First-principles data

1. 1T-platinum disulphide, freestanding sheet, 4 layers thick: GLLB-SC theoretical energy gap 0.82 eV [observed: PtS2 (1T layered, P-3m1): band gap 1.03 eV (few layers, film, 3.8 nm, 77 K, STS)]
2. Zn4Se3S (space group P-43m, cubic): PBE theoretical energy gap 1.31 eV
3. PbBr2 (plumbous bromide) (space group R-3m, rhombohedral), freestanding sheet, 3 layers thick: HSE06@PBE theoretical energy gap 3.44 eV [observed: bulk PbBr2 (Pnma): band gap 4.1 eV (8 K, two-photon excitation spectroscopy)]
4. FeCu4Al5 (space group P4/mmm), (101) surface, 11.5 Å film: r2SCAN (remark: doubtful) theoretical energy gap 0.00 eV
5. RuIr (space group R-3m), (11-20) surface, 5.4 Å film: r2SCAN theoretical energy gap 0.00 eV
6. HfSSe (space group P-3m1), sheet, 3 layers: PBE0@PBE theoretical energy gap 2.07 eV
7. Ge2N2O (space group Cmc21), (110) surface, 4.9 Å film: HSE06@PBE theoretical energy gap 3.24 eV
8. Sn4Se3S5 (space group Cm, monoclinic): PBE theoretical energy gap 0.83 eV [observed: SnS1.25Se0.75 (alloy, P-3m1): optical gap 1.71 eV (300 K, piezoreflectance)]
9. HgZnSSe (space group P3m1, trigonal): r2SCAN theoretical energy gap 0.64 eV
10. NiCu, (100) film, about 8 Å thick ({111} on the underlying cubic axes), with Pd for the outermost Cu: PBEsol theoretical energy gap 0.00 eV
11. MgSiO3 (magnesium metasilicate) (space group C2/m, monoclinic), (001)-oriented surface, 16.7 Å slab: PBE theoretical energy gap 2.68 eV [observed: bulk MgSiO3 (enstatite, Pbca): band gap 8.8 eV (300 K, normal-incidence specular reflectance)]
12. vanadium tantalum carbide (VTaC2) (space group P4/mmm, tetragonal), (110)-oriented surface, 8.7 Å slab: LDA theoretical energy gap 0.00 eV